* tetragonal AgIn2MnSe4 (I-42m, no. 121), P-for-Se substitution (P(Se)), 1 in 16: MACE-MPA-0 (machine-learned potential) ΔE_sub 0.43 eV
* cubic InMgNiRh (F-43m, no. 216), neutral In-on-Ni antisite (In(Ni)), 32-atom cell: r2SCAN density of electronic states g(E) within roughly 0.4 eV on either side of the Fermi level 0.455 states/eV per atom
* CsCl-type TmAu (Pm-3m): r2SCAN average volume per atom 22.5 Å^3/atom; vs experiment: volume = 21.80 Å³/atom (diffraction)
* monoclinic Ni2Te3V (P21/m, no. 11): HSE03 calculated energy gap 0.00 eV
* Al6As5Sb (P-4m2), Be substituting for Al (site 3 of 3), 1 in 12: HSE06 (remark: doubtful) ΔE_sub 1.06 eV
* monoclinic Br2Se2Zr (C2/m, no. 12), Cl-for-Br substitution (Cl(Br)), 1 in 12: HSE06+D3 calculated widest gap in the density of states around E_F 2.074 eV, calculated occupied-unoccupied gap 2.074 eV
* rhombohedral B2Ga2O7Sr (R32, no. 155), Ge-for-Ga substitution (Ge(Ga)), 25% Ge: HSE06 (remark: doubtful: the moment doesn't fit the electron count, so bands are partly filled on this k-mesh) calculated widest gap in the density of states around E_F 3.326 eV, calculated occupied-unoccupied gap 0.000 eV, total spin moment per cell 0.777 μB, largest on-site spin moment 0.233 μB
* Sc5Ga2N7 (C2/m): PBEsol conduction-band effective mass 0.40 m0
* hexagonal Cd2Th (P6/mmm, no. 191), (11-20) face, 7.5 Å film: HSE06 (remark: doubtful: it includes the strain energy of another functional's geometry) specific surface energy 1.02 J m-2
* tetragonal Hf2Ir (I4/mmm, no. 139), (100) face, 6.5 Å film: PBEsol work function Φ 3.74 eV
* monoclinic CrV3W (C2/m, no. 12): PBEsol incompressibility 235 GPa
* GeSc2Te4 (I-4m2): PET-OMAD-S (machine-learned potential) formation energy -0.82 eV per atom
* W3S5Te (Cm): r2SCAN+D3(BJ) formation energy -0.81 eV per atom
* trigonal O8Re2Zn (P-3m1, no. 164), atomically thin sheet, 1 layer: HSE06+D3(BJ) ionisation energy 9.98 eV
* tetragonal Ga2LaPdRh (P4/nmm, no. 129): r2SCAN+SOC density of electronic states g(E) within roughly 0.2 eV on either side of the Fermi level 0.503 states/eV per atom
* monoclinic Au2Pd5Zn2 (C2/m, no. 12), (010) face, 7.9 Å film: PBEsol specific surface energy 1.63 J m-2